Volume, by material and method

Nd2O2Se (P-3m1): calculated: HSE06+D3 18.82 Å³/atom; MACE-MPA-0 (machine-learned potential) 19.64 Å³/atom; r2SCAN+D3(BJ) 19.03 Å³/atom; DFT-r2SCAN 19.57 Å³/atom; PET-OMat-S (machine-learned potential) 19.75 Å³/atom | measured: 19.12 Å³/atom (diffraction)
cotunnite-type BaI2: calculated: DFT-PBEsol 40.47 Å³/atom; DFT (LDA) 38.66 Å³/atom; DFT-PBE 43.99 Å³/atom; PBE+D3(BJ) 41.32 Å³/atom; BLYP 49.58 Å³/atom | measured: 42.18 Å³/atom (diffraction)
IrO2 (P42/mnm): calculated: DFT-PBE 10.87 Å³/atom; DFT-HSE06 10.45 Å³/atom; DFT-r2SCAN 10.61 Å³/atom; PBE0 10.45 Å³/atom; BLYP 11.28 Å³/atom | measured: 10.68 Å³/atom (diffraction)
TiAl2 (Cmmm): calculated: DFT-PBE 15.96 Å³/atom; DFT (LDA) 15.15 Å³/atom; DFT-r2SCAN 15.71 Å³/atom; DFT-PBEsol 15.56 Å³/atom; AM05 15.56 Å³/atom | measured: 16.09 Å³/atom (diffraction)